Calculated properties

According to TPSS, MgZn2-type ScFe2 (+2% biaxial strain parallel to (0001)) has a DOS within ~0.4 eV of E_F of 0.895 states/eV per atom, a spin polarisation of the electronic states near the Fermi level of 1.53 % and a maximum site-projected spin moment of 1.721 μ_B.

According to PBE+U, Eu4 Ga16 Rh3 (P4/mmm) has a magnetization M of 0.00 μB/atom.

According to DFT-r2SCAN, SnSi5 (P3m1) has a lowest ω_opt(Γ) (< 0 if imaginary) of 71.61 cm⁻¹.

In experiments on unstrained SiC (P3m1), the volume is 10.34 Å³/atom (diffraction). At the DFT-PBEsol level, 21R-SiC (R3m) (+1% uniaxial strain along [0001]) shows a mean atomic volume of 10.4 A^3/atom.